Simulation summary

## RbAu3Se2 (P-3m1, No. 164), Sb replacing Se (SbSe), dopant: Sb, 8.33%
PBEsol results
unit-cell edge length a: 5.978 Å
⟨dNN⟩ (dopant site, 3-fold coordination): 2.618 Å
ΔV_atom/V_atom: 0.074 %

## SrInAl2Sb (P3m1, No. 156), (11-20) facet, thickness t = 9.0 Å
PBEsol results
remark: doubtful
density of states within about 0.2 eV of the Fermi energy: 0.315 states/eV per atom

## Nb4C3 (R3m, No. 160)
MACE-MPA-0 (machine-learned potential) results
volume: 12.6 Å³ per atom

## niobium disulphide, 2D sheet
LDA results
WF: 6.32 eV

## TaNb2N3 (Amm2, No. 38)
PET-MAD-S 1.6 (machine-learned potential) results
volume: 10.9 Å³ per atom

## TaAl (P4/mmm, No. 123)
PBE results
theoretical VBM–CBM gap: 0.00 eV
experiment: TaAl (phase not stated): band gap = 0 eV (metallic, no gap)

## Sr2H3I (P-3m1, No. 164), neutral I vacancy defect (VI), 24-atom simulation cell, with respect to the elemental phases
SevenNet-l3i5 (machine-learned potential) results
formation enthalpy: 2.80 eV

## Ru3Ga4 (C2/m), under -0.5% of biaxial strain in the (100) plane
PBE results
density of states within about 0.4 eV of the Fermi energy: 0.716 states/eV per atom

## Sr2TiSnO6 (I4/m, No. 87)
rigid-ion Morse (force field) results
remark: doubtful
volume: 12.7 Å³ per atom

## Z-phase NbCrN, (100) facet, thickness t = 6.0 Å
vdW-DF-cx results
WF: 3.60 eV

## ordered GeS0.5Te0.5 (Cm, No. 8)
LDA results
theoretical Eg (direct): 0.416 eV

## K3ClI2 (P-3m1, No. 164), Te replacing I (TeI), sublattice concentration 1/8
r2SCAN results
substitution energy E_sub: 2.71 eV

## Hg3SeTe2 (P3m1, No. 156), I replacing Se (ISe), sublattice concentration 1/4
LDA results
unit-cell edge length a: 4.534 Å
unit-cell parameter c: 11.06 Å
⟨dNN⟩ (dopant site, 4-fold coordination): 3.057 Å
ΔV_atom/V_atom: 3.305 %

## MgTaN2 (P4/mmm, No. 123), (110) facet, thickness t = 6.5 Å
r2SCAN results
density of states within about 0.2 eV of the Fermi energy: 0.135 states/eV per atom

## ScSbSTe2 (Cm, No. 8), 2D sheet, layer number N = 1
PBE results
remark: doubtful
EA: 4.57 eV

## silicon-I, (110) facet, H-terminated 3.8 Å slab
PBEsol results
surface energy γ relative to the bulk crystal and gas-phase H2: 0.172 J m⁻²

## ordered Ge0.5Si0.5O2 (C2, No. 5)
PBE results
remark: doubtful: it includes the strain energy of another functional's geometry
formation energy from the elements: -2.12 eV per atom

## R8 germanium, (11-20) facet, H-terminated 17.5 Å slab
PBE results
remark: doubtful
WF: 4.22 eV

## ordered Ge0.5Si0.5S2 (I-4, No. 82), B replacing Ge (BGe), sublattice concentration 1/5
PBE results
substitution energy E_sub: 1.36 eV

## WC-type molybdenum mononitride (P-6m2, No. 187)
PBE results
volume: 10.2 Å³ per atom
experiment: MoN (P63mc): volume = 10.01 Å³/atom (diffraction)

## MoP (P63/mmc), neutral Mo vacancy (site 1 of 2), 32-atom cell, Mo-rich
MACE-MPA-0 (machine-learned potential) results
formation enthalpy: 2.39 eV

## ordered Mg0.5Zn0.5O (P4/mmm, No. 123)
HSE06 results
remark: doubtful: it includes the strain energy of another functional's geometry
energy of mixing ΔE_mix (reference states: MgO and ZnO, both in space group Fm-3m): -3.060 meV per atom

## ScAlIn2O6 (R3, No. 146)
r2SCAN0 results
remark: doubtful: it includes the strain energy of another functional's geometry
energy of mixing ΔE_mix (reference states: ScIn3O6 and ScAl3O6, both in space group R3): 35.34 meV per atom

## Si3Sn2C (P321, No. 150)
SevenNet-l3i5 (machine-learned potential) results
K0: 64 GPa